simple cubic elemental antimony / MACE-MPA-0 (machine-learned potential) / mean atomic volume 30 A^3/atom; vs measured: volume 31.55 Å³/atom (diffraction)
CuPt-type In0.5Ga0.5As / PBEsol / lattice parameter a 4.160 angstrom / lattice constant c 20.44 angstrom / crystallographic density D_x 5.438 g/cc / nearest-neighbor distance averaged over all atoms 2.506 angstrom / shortest As–X distance (X in the first shell) 2.459 angstrom / longest As bond length in the first coordination shell 2.630 angstrom
ordered Ge0.5Si0.5O2 (space group #82), biaxially strained by +1.2% in the (110) plane / revTPSS / conduction-band effective mass 0.55 m_e
Zr4CoIr3Sb4 (space group #215) / MACE-MPA-0 (machine-learned potential) / mean atomic volume 21 A^3/atom
Na2InPb (space group #216) / PBEsol / crystallographic density D_x 5.707 g/cc / nearest-neighbor distance averaged over all atoms 3.264 angstrom / lattice parameter a 7.538 angstrom / average distance from the Pb site to its 8 nearest neighbors 3.264 angstrom
BaHgF4 (space group #166) / PBEsol / crystallographic density D_x 6.814 g/cc / nearest-neighbor distance averaged over all atoms 2.443 angstrom / lattice parameter a 4.184 angstrom / lattice constant c 19.96 angstrom / average distance from the Hg site to its 8 nearest neighbors 2.467 angstrom
cubic gallium mononitride / RPBE+D3 / Vickers hardness H_V from an empirical formula 14.04 GPa / polycrystalline longitudinal sound velocity 7.277 km s⁻¹ / isotropic aggregate V_S 4.023 km s⁻¹ / Θ_D (elastic) 581.3 K; vs measured: Knoop hardness 1830 kgf/mm² (zincblende); GaN (P63mc): longitudinal speed of sound 7.8 km/s (from the single-crystal elastic constants), transverse speed of sound 4.44 km/s (from the single-crystal elastic constants), Debye temperature 600 K (298 K)
cadmoselite (cadmium(II) selenide), +3% [0001] uniaxial strain, lateral dimensions fixed / PBEsol / nearest-neighbor distance averaged over all atoms 2.659 angstrom / shortest Se–X distance (X in the first shell) 2.659 angstrom / longest Se bond length in the first coordination shell 2.680 angstrom
ScBi2FeO6 (space group R3) / PET-OMat-S (machine-learned potential) (remark: not the ground state) / lowest optical-branch frequency at the BZ center (negative for an imaginary mode) 82.08 cm⁻¹
rutile-type CaBr2 (space group P42/mnm), at 3 GPa / PBE / calculated bandgap 4.4 eV
Sr2TiSnO6 (space group I4/m), +0.8% uniaxial strain along [100] / rigid-ion Morse (force field) (remark: doubtful: this method may have relaxed the cell to another structure than the given one) / E_strained − E_unstrained 0.615 meV per atom / σ (uniaxial, tension positive) 1.907 GPa
GdZn (space group Pm-3m), at 4 GPa / PBE (remark: doubtful) / density of states within about 0.2 eV of the Fermi energy 0.925 states/eV per atom / avg. Fermi velocity v_F 3.479 10⁵ m/s
Nb (space group Im-3m) / PBEsol / density of states within about 0.2 eV of the Fermi energy 1.475 states/eV per atom / avg. Fermi velocity v_F 5.752 10⁵ m/s
cubic Ag2O (space group Pn-3m) / PBE+D3(BJ) / elastic constant C11 76.72 GPa / elastic constant C12 77.06 GPa / elastic constant C44 -1.78 GPa
cubic BaZrO3 (space group Pm-3m), +2% biaxial strain in the (111) plane / PET-MAD-S 1.6 (machine-learned potential) / mean atomic volume 15 A^3/atom; vs measured: unstrained BaZrO3 (Pm-3m): volume 14.73 Å³/atom (diffraction)
Co5Pt2Cu (space group #156), biaxially strained by +1.5% in the (0001) plane / LDA / calculated bandgap 0.0 eV
matlockite (PbFCl), [001] axis strained uniaxially by -1.5% / PBE / mean atomic volume 21 A^3/atom; vs measured: unstrained PbFCl (P4/nmm): volume 20.32 Å³/atom (diffraction)
MgNi2O3 (space group P-3m1) / PBEsol / arithmetic mean of the Voigt and Reuss shear moduli 94.23 GPa / Hill-averaged Young's modulus 243.8 GPa / elastic constant C11 324.1 GPa / elastic constant C12 133.5 GPa / elastic constant C13 141.2 GPa / elastic constant C33 295.6 GPa
Mg5ZnO6 (space group #12), +1.5% shear, axes [001] and [010] / r2SCAN+rVV10 / calculated minimum direct band gap 4.589 eV
CdZn5O6 (space group #8), [100] axis strained uniaxially by +2% / PBE / m_h* (harmonic average over directions) 0.289 m_e / E_strained − E_unstrained 1.531 meV per atom / σ (uniaxial, tension positive) 2.075 GPa
CoPtSi4 (space group #166) / LDA (remark: doubtful: it includes the strain energy of another functional's geometry) / formation energy -0.5 eV/atom
Li8SiGeO8 (space group #38), [010] axis strained uniaxially by -0.8% / PBEsol / lattice parameter a 5.975 angstrom / cell length b 7.606 angstrom / lattice constant c 7.321 angstrom / crystallographic density D_x 2.837 g/cc / nearest-neighbor distance averaged over all atoms 1.806 angstrom / shortest Si–X distance (X in the first shell) 1.648 angstrom
ordered In0.5Ga0.5Se, two-dimensional structure, uniaxially strained by +0.8% along a shortest lattice vector / PBEsol (remark: doubtful) / ionization potential (IP) 5.9 eV
ZrVN2 (space group #166) / PET-OMAD-S (machine-learned potential) / B_0 270 GPa